DFT results

When a (11-20) slab of CSi3 (space group R3m) (8.3 Å thick film) is calculated with DFT (PBE), the density of states N(E) averaged over approximately E_F ± 0.2 eV is 0.283 states/eV per atom.

When LiMgZnMn3O8 (space group R3m) is calculated with DFT (PBE), the density of states N(E) averaged over approximately E_F ± 0.4 eV is 0.236 states/eV per atom, the spin polarization around the Fermi energy is -77.41 % and the max. atomic spin moment m_s is 2.447 μB.

We ran DFT (PBEsol) on IrCo3 (space group P-6m2) and found that its volume per atom is 11.6 Å³/atom.

We ran r2SCAN meta-GGA on YAuH2O4 (space group Pm) (remark: doubtful: it includes the strain energy of another functional's geometry) and found that its alloy formation enthalpy from the Pmn21 parent compounds YHO2 and AuHO2 is 77.90 meV/atom.

We ran r2SCAN meta-GGA on ThSbTe (space group P4/nmm) and found that its volume per atom is 30.3 Å³/atom.

When Co4Ni3PtB4 (space group Amm2) is calculated with PET-OMat-S (machine-learned potential), the B_0 is 249 GPa.

We ran r2SCAN+rVV10 on Pd2Si (palladium silicide) (space group P31m) and found that its density of states N(E) averaged over approximately E_F ± 0.4 eV is 0.203 states/eV per atom.

We ran rev-vdW-DF2 on a Sb_Se center in MoSSe (space group P-6m2) (+2% (0001) epitaxial strain, dopant fraction 1/8) and found that its unit-cell parameter a is 3.275 angstrom, its c lattice constant is 12.76 angstrom, its avg. dopant–NN distance (3 neighbors) is 2.781 angstrom and its ΔV/V (per-atom volumes) is 1.257 %.

We ran MACE-MPA-0 (machine-learned potential) on a (11-20) slab of ordered Ga0.5Al0.5P (space group P3m1) (11.7 Å thick film) and found that its surface energy γ is 0.74 J/m2.

We ran DFT (PBE) on an isolated sheet of SbGaSe2Te (space group R3m) (number of layers: 1) (remark: doubtful: it includes the strain energy of another functional's geometry) and found that its energy of cleavage is -0.02 J/m2.

We ran DFT (PBEsol) on a Hg_Na center in Na2MgC2O6 (space group R-3) (substitution level 1/8) and found that its total magnetization of the cell is 0.999 μB and its max. atomic spin moment m_s is 0.380 μB.

When a (001) slab of ZrTa2Si6 (space group C222) (20.1 Å thick film) is calculated with r2SCAN meta-GGA (remark: doubtful: it includes the strain energy of another functional's geometry), the surface energy γ is 2.46 J/m2.

When a (10-10) slab of ZrN (zirconium nitride) (space group P6_3/mmc) (5.5 Å thick film) is calculated with r2SCAN meta-GGA, the E_vac − E_F is 3.87 eV. Measurements on ZrN (Fm-3m) find a work function of 3.9 eV.

When ordered PbTe0.5Se0.5 (space group P4/mmm) is calculated with DFT-LDA (remark: doubtful: the gap is so narrow that the bands may be crossed or inverted), the calculated bandgap energy is 0.14 eV. When PbTe0.5Se0.5 (alloy, Fm-3m) is measured, the band gap is 0.3 eV (300 K, optical gap).

When the (001) surface of K3Cl2Br (space group Immm) (6.9 Å film) is calculated with PBE+D3, the IP is 5.43 eV.

When a (110) slab of MnFePdNi (space group Pmm2) (4.3 Å thick film) is calculated with DFT-LDA, the calculated bandgap energy is 0.00 eV.

We ran DFT (PBE) on a (010) slab of ZrTiW2N2 (space group Amm2) (7.0 Å thick film) (remark: doubtful: the cell's symmetry or starting geometry may have kept it from a lower structure) and found that its mean nearest-neighbour (NN) spacing is 2.088 angstrom, its film thickness measured between the outermost atomic centers is 6.053 angstrom and its shortest interatomic distance d_min is 2.005 angstrom.

We ran DFT (PBE) on a (110) slab of NaPtInPb (space group F-43m) (7.3 Å thick film) (remark: doubtful: it includes the strain energy of another functional's geometry) and found that its surface energy γ is 0.26 J/m2.

When Ta2W2Mo3 (space group C2/m) is calculated with DFT (PBEsol), the density of states N(E) averaged over approximately E_F ± 0.2 eV is 0.436 states/eV per atom.

When a neutral H_i center in FeB-type titanium monosilicide (space group Pnma) (32-atom supercell, Si-rich conditions) is calculated with PW91 (remark: doubtful: it includes the strain energy of another functional's geometry), the E_f is 0.22 eV.

When the (111) surface of antifluorite Li2Se (space group Fm-3m) (13.7 Å film) is calculated with PET-OMat-S (machine-learned potential), the surface energy γ is 0.28 J/m2.

We ran r2SCAN meta-GGA on InGa5As6 (space group Pm) (remark: doubtful: it includes the strain energy of another functional's geometry) and found that its formation enthalpy is -0.43 eV/atom.

When an isolated sheet of Sb4SSe2Te3 (space group Cm) (number of layers: 1) is calculated with PBE+D3, the formation enthalpy is -0.14 eV/atom.

We ran DFT (PBEsol) on Na3PaF8 (space group I4/mmm) and found that its unit-cell parameter a is 5.453 angstrom and its c lattice constant is 10.87 angstrom. Experimentally, it has a = 5.441, c = 10.848 Å (100 K, diffraction).